DFT results

Crystal	Space group	observed	Theory	Result
W3BP2	Cmcm	-	PBE	formation energy -0.30 eV per atom
K2NaOF	P4/nmm	-	an optimally tuned hybrid (PBE-based)	calculated excess of the least direct gap over the band gap, by the optimally tuned hybrid 0.00 eV; tuned share of exact exchange at short range 28.3 %; spread of the Wannier function that it's tuned on 1.14 Å²
RbCu3SnAs2	Pnma	-	a learned potential, which relaxed it where DFT didn't	volume, as a learned potential alone relaxes it 21.66 Å³ per atom; formation energy, as a learned potential alone relaxes it -0.136 eV per atom; energy above rivals, as a learned potential alone relaxes it 95 meV per atom
Ag3SI (silver sulfoiodide)	Pmc21	Ag3SI (α, Im-3m): optical gap = 1.47 eV (298 K, quenched, photoacoustic spectroscopy)	HSE06	calculated least direct gap 1.70 eV
HgO (mercury monoxide)	P3221	-	HSE06	calculated least direct gap 2.61 eV
Na2S (sodium monosulfide)	P-62m	-	r2SCAN+rVV10	magnetic moment 0.00 μB per atom
LuAgMg3S5	Cm	-	HSEsol	volume 18.5 Å³ per atom
K2SiF6 (KSF)	P-3m1	K2SiF6 (Fm-3m): highest zone-centre phonon = 740 cm⁻¹ (powder, infrared absorption in Nujol mull)	PBEsol, harmonic	lowest optical phonon at Γ (negative if imaginary) by PBEsol 73 cm⁻¹; highest phonon at Γ without the LO shift by PBEsol 703 cm⁻¹; lowest phonon among the waves that double the cell (negative if imaginary) by PBEsol 24 cm⁻¹; most imaginary phonon (negative, or 0 if there is none) by PBEsol 0 cm⁻¹; top of the phonon spectrum by PBEsol 788 cm⁻¹; mean phonon frequency by PBEsol 304 cm⁻¹